Computed values

crystal; space group; theory; remark; volume [Å³/atom]; measured
Ba2TiRuO6; Fm-3m; HSE06; -; 12.6; -
monoclinic ClO₂SbSr; No. 11; HSE06; -; 21.6; -
orthorhombic TiAg₄ intermetallic; No. 71; SevenNet-l3i5 (machine-learned potential); -; 17.7; -
RbCuO2; P21/m; PBEsol; doubtful: it relaxed to a cell whose proportions differ from the given one's by over 8%; 19.1; RbCuO2 (Cmcm): volume 19.50 Å³/atom (diffraction)
trigonal potassium rhodium fluoride K₂RhF₆; No. 164; SevenNet-0 (machine-learned potential); -; 15.6; -
monoclinic Al₃BGaInP₆; No. 8; r2SCAN; -; 19.7; -
monoclinic TaW₂Ga₄ intermetallic; No. 12; PET-OMAD-S (machine-learned potential); -; 15.3; -
orthorhombic Ti₂V₄Co₅Ir intermetallic; No. 44; r2SCAN; -; 12.8; -
TiNb2Si6; C222; PET-OMat-S (machine-learned potential); -; 14.6; -
monoclinic Br₂ClCs₂Hg₂I₃; No. 6; PBEsol; -; 43.2; -
Nb5Se4; I4/m; PBEsol; -; 18.4; -
CdSnWO6; P42nm; PET-OMAD-S (machine-learned potential); -; 12.4; -
BaZrPd2Sb2; P-3m1; PBEsol; -; 24.0; -
BaZn2O3; Immm; PBEsol; -; 13.1; -
trigonal lithium silver lutetium telluride Li₃AgLu₄Te₈; No. 164; PBEsol; -; 26.4; -
cubic strontium iron ruthenium oxide Sr₂FeRuO₆; No. 225; r2SCAN-L; -; 12.1; -
monoclinic hafnium zirconium titanium telluride HfZrTiTe₆; No. 8; r2SCAN+D3(BJ); -; 29.4; -
hexagonal Y₂CuAl₃ intermetallic; No. 194; r2SCAN; -; 19.2; -
orthorhombic Cu₂Mo₂NiPt₆W; No. 38; HSE06; -; 14.2; -
PdPt5CoAl2; Fmm2; r2SCAN; -; 14.4; -
tetragonal Cl₂OPt₂; No. 141; r2SCAN; -; 20.9; -
monoclinic bismuth copper oxide BiCuO₂; No. 12; HSE06; -; 17.2; -
orthorhombic calcium tin oxide Ca₂SnO₄; No. 55; HSE06; -; 13.0; volume 13.02 Å³/atom (diffraction)
Na4MoN2S2; P-1; HSE06; -; 20.5; -
monoclinic Mg₅SSe₅Sr; No. 8; r2SCAN; -; 21.6; -
tetragonal Al₂CuGaIrNi; No. 107; r2SCAN; -; 12.8; -
tetragonal GaKPo₂; No. 140; PBEsol; -; 33.2; -
tetragonal Ag₂GeMgO₄; No. 82; PBEsol; -; 13.6; -
orthorhombic KGa intermetallic; No. 62; MACE-MPA-0 (machine-learned potential); -; 37.1; -
V9Mo; C2/m; PET-MAD-S 1.6 (machine-learned potential); -; 13.7; -
Mg6YSc3Co4; Cm; HSE06; -; 19.6; -
orthorhombic rubidium gold bromide Rb₃AuBr₂; No. 71; BEEF-vdW; -; 45.8; -